Simulation summary

Within r2SCAN+rVV10, Ca2SiO4 [P-3m1] (remark: doubtful: it includes the strain energy of another functional's geometry) is found to have a total-energy difference E − E_Pnma of 120.0 meV per atom.

hexagonal Ni2Ru2GeSi [P-6m2, hexagonal] was studied in PBE, where its crystal density equals 9.247 g/cc, its nearest-neighbor distance averaged over all atoms equals 2.428 angstrom, its cell length a equals 3.999 angstrom, its lattice constant c equals 5.447 angstrom and its mean Ru-site bond distance (CN = 14) equals 2.687 angstrom.

Within PBE, a two-dimensional structure of PdPtS4 (-1.5% biaxial strain in its plane) is found to have an E_vac − E_VBM of 6.30 eV.

FeZn3C4 [Immm] (at 4 GPa) was studied in PBE, where its calculated band gap equals 0.00 eV.

Within PBEsol, β′-ZnAu (+1% biaxial strain in the (001) plane) is found to have a volume of 15.3 Å^3/atom. Experiment gives unstrained ZnAu (Pm-3m) a volume of 15.48 Å³/atom (diffraction).

monoclinic Sn3SiGe4 [Cm, monoclinic] was studied in MACE-MPA-0 (machine-learned potential), where its volume equals 27.4 Å^3/atom.

Within AM05, Si5GeN8 [Pm] (-2.4% biaxial strain in the (100) plane) is found to have a direction-averaged hole mass mh (harmonic mean) of 1.169 m_e.

Within r2SCAN, tetragonal PbHgCu2Te4 [I-42m, tetragonal] is found to have a ΔEf of -0.16 eV/atom.

Within LDA, rhombohedral Zn2SSe [R3m, rhombohedral] (remark: doubtful: it includes the strain energy of another functional's geometry) is found to have a total-energy difference E − E_P3m1 of -3.88 meV per atom.

rhombohedral Hf3Si3N8 [R-3m, rhombohedral] was studied in LAK, where its calculated direct gap Eg,dir equals 0.448 eV.

ZrTiSe4 [I-4m2] (+3% biaxial strain in the (001) plane) was studied in LDA, where its calculated band gap equals 0.00 eV.

monoclinic TaGaBa4O8 [C2/m, monoclinic] was studied in MACE-MPA-0 (machine-learned potential) (remark: without LO-TO splitting), where its highest optical phonon frequency at Γ equals 677 cm⁻¹.

trigonal Mg3Cd3SSe5 [P3m1, trigonal] was studied in SevenNet-l3i5+D3(BJ) (machine-learned potential), where its modulus of rigidity (Hill average) equals 14.32 GPa, its Young's modulus (Voigt–Reuss–Hill average) equals 39.24 GPa, its second-order elastic constant C11 equals 70.97 GPa, its second-order elastic constant C12 equals 43.57 GPa, its second-order elastic constant C13 equals 36.75 GPa and its second-order elastic constant C33 equals 76.33 GPa.

Within optB88-vdW, cubic ZrBaO3 (remark: doubtful) is found to have a direction-averaged hole mass mh (harmonic mean) of 1.221 m_e.

Within r2SCAN, CuAu-ordered GaInSb2 (+1.8% shear strain between [100] and [001]) is found to have an elastic strain energy of 0.964 meV per atom and a stress in shear of 0.570 GPa.

Ba2SiN2Cl2 [C2/m] (at 2 GPa) was studied in PET-OMat-S (machine-learned potential), where its volume equals 25.6 Å^3/atom.